compound	space group	system	theory	volume [Å³ per atom]	expt.
TiPTe	Immm, #71	-	HISS+SOC	18	-
NaCuC₂	P4/mmm, #123	uniaxially strained by +0.5% along [100]	r²SCAN+D4	17	-
InN	F-43m	at 5 GPa	LAK	16	InN (P63mc) at ambient pressure: volume 15.39 Å³/atom (diffraction)
Ti₂BP	P6₃/mmc, #194	-	PET-OMAD-S (machine-learned potential)	13	-
Al3NP2	Imm2	at 20 GPa	vdW-DF2	15	-
CsMg2Zn2As3	Pmmm	-	PBEsol+D3(BJ)	23	-
dititanium carbide	P3̄m1, #164	-	r2SCAN	13	-
K₂CaSn₂S₄	C2/m, #12	-	PBEsol	30	-
La2NiPtSi2	Pc	-	MACE-MPA-0 (machine-learned potential)	22	-
scheelite-type scandium vanadate	-	(110) biaxial strain, ε = +2%	PET-OMAD-S (machine-learned potential)	10	unstrained ScVO4 (I41/amd): volume 11.72 Å³/atom (diffraction)
15R-silicon carbide	-	(112̄0) biaxial strain, ε = +1.6%	Tersoff (force field)	10	unstrained SiC (P3m1): volume 10.34 Å³/atom (diffraction)
BaSrCa₂O₄	Cmmm, #65	-	HSE06	17	-
Mg₂SeTe	P4/mmm, #123	-	PET-MAD-S 1.6+D3(BJ) (machine-learned potential)	23	-
PdGa	Pm3̄m, #221	-	MS-PBEl	14	PdGa (P213): volume 14.68 Å³/atom (295 K, diffraction)
Ca2AlGa3Te8	Pm	-	PBEsol	30	-
Ce₂BiO₂	I4/mmm, #139	-	r2SCAN	21	volume 22.35 Å³/atom (diffraction)
rutile-type ZrO2	P42/mnm	-	rigid-ion Morse (force field)	13	ZrO2 (P21/c): volume 11.72 Å³/atom (diffraction)
MgCu₂Se₂	R3̄m, #166	-	PET-OMAD-S (machine-learned potential)	18	-
SrAg₂Y	Fm3̄m, #225	-	HSE06	27	-
C9Si	R3m	-	HSE06	6	-
Ca₂Pt₂Cd	C2/m, #12	-	HSE06	23	-
Ga₃AsSb₂	Pmm2, #25	-	HSEsol	26	-
BeCuAlSe₃	Cm, #8	-	PET-OMAD-S (machine-learned potential)	20	-
PbHgTe₂	Pmn2₁, #31	at a pressure of 1 GPa	vdW-DF2	35	-